Simulation summary

With AM05, we obtain for trigonal AcCuO6Te (P312, no. 149) a largest spin moment on one atom of 0.871 μB.
Calculations on rhombohedral FeKLa2O6 (R-3, no. 148) with GGA-PBEsol yield a largest spin moment on one atom of 2.187 μB.
Calculations on triclinic Cl6FeLi (P-1, no. 2) with HSE yield a largest spin moment on one atom of 3.100 μB.
With HSE, we obtain for rhombohedral CoO3Ti (R-3, no. 148) a largest spin moment on one atom of 2.707 μB. Experiment gives it an ordered moment of 3.08 μB (for Co, at 1.5 K, by neutron diffraction, on a powder).
Calculations on cubic Ba2O6RuTl (Fm-3m, no. 225) with r²SCAN (remark: not the ground state) yield a largest spin moment on one atom of 1.777 μB.
Calculations on tetragonal Br5NiRb2 (I4mm, no. 107) (fixed Cs2NiBr5 cell) with MS1 yield a largest spin moment on one atom of 0.950 μB.
Calculations on rhombohedral Fe2O3 (R-3c, no. 167) with r²SCAN+rVV10 yield a largest spin moment on one atom of 4.071 μB. As measured, it has an ordered moment of 4.9 μB (hematite, for Fe, bulk).
With GGA-PBEsol, we obtain for CdNiC2O6 (R-3) (+1% biaxial strain in the (0001) plane) a largest spin moment on one atom of 1.599 μB, an energy relative to the unstrained cell of 1.450 meV/atom and a mean in-plane stress, positive in tension of 2.316 GPa.
Calculations on monoclinic NiO6Zn5 (C2/m, no. 12) (under +4.5% shear between [100] and [010]) with PBEsol+SOC yield a largest spin moment on one atom of 1.506 μB and a largest orbital moment on one atom, in size of 0.141 μB.
With PBEsol+SOC, we obtain for SrCuO6I (P312) (+1.5% uniaxial strain along [1-100]) a largest spin moment on one atom of 0.870 μB and a largest orbital moment on one atom, in size of 0.073 μB.
Calculations on trigonal AsF6InV (P3, no. 143) with LDA yield a largest spin moment on one atom of 2.989 μB.
With vdW-DF-C09, we obtain for CuSiO3 (Pmma) (-1% biaxial strain in the (001) plane) (remark: not the ground state) a largest spin moment on one atom of 0.611 μB.
With vdW-DF-C09, we obtain for rhombohedral BiFe2NbO6 (R3, no. 146) a largest spin moment on one atom of 3.615 μB.
Calculations on rhombohedral NiO (R-3m, no. 166) with SCAN+rVV10 yield a largest spin moment on one atom of 1.577 μB. Experiment gives it an ordered moment of 2 μB (rhombohedral, for Ni, neutron diffraction).
Calculations on Cl6Cs2FeNa double perovskite (Fm-3m, no. 225) with PBEsol+U yield a largest spin moment on one atom of 4.149 μB. Experimentally, it has an ordered moment of 3.4 μB (for Fe, 1.5 K, neutron powder diffraction).
With r²SCAN+D3(BJ)-ATM, we obtain for triclinic AuF6O2 (P-1, no. 2) (1 GPa) a largest spin moment on one atom of 0.339 μB.
With AM05, we obtain for triclinic Ba2LaO6Ru (P-1, no. 2) (remark: not the ground state) a largest spin moment on one atom of 1.940 μB. When Ba2LaO6Ru (P-1) is measured, the ordered moment is 1.96 μB (powder, for Ru, neutron diffraction).
Calculations on IrRuPt2O8 (Immm) with GGA-PBEsol (remark: doubtful: two programs disagree under PBEsol) yield a largest spin moment on one atom of 0.301 μB.
Calculations on monoclinic ordered MnS0.25Se0.75 (Cm, no. 8) with r²SCAN (remark: not the ground state) yield a largest spin moment on one atom of 4.542 μB.
Calculations on γ′-Co3Ti ((110) in-plane biaxial strain of -1.2%) with GGA-PBEsol yield a largest spin moment on one atom of 0.184 μB.
Calculations on NiWO4 (P2/c) (+1.5% biaxial strain in the (010) plane) with HSE (remark: not the ground state) yield a largest spin moment on one atom of 1.764 μB, an energy relative to the unstrained cell of 4.273 meV/atom and a mean in-plane stress, positive in tension of 4.222 GPa. In the lab, unstrained NiWO4 (P2/c) shows an ordered moment of 2.25 μB (single crystal, for Ni, single-crystal neutron diffraction).
With HLE16, we obtain for rhombohedral GeNiO3 (R3c, no. 161) (remark: not the ground state) a largest spin moment on one atom of 1.482 μB.
Calculations on rhombohedral AlCuF6 (R-3, no. 148) with PBEsol+SOC yield a largest spin moment on one atom of 1.107 μB and a largest orbital moment on one atom, in size of 0.103 μB.
Calculations on Cu2SnSiO6 (Pmm2) (on the lattice of Cu2SnGeO6) with HSE06+D3(BJ) yield a largest spin moment on one atom of 0.774 μB.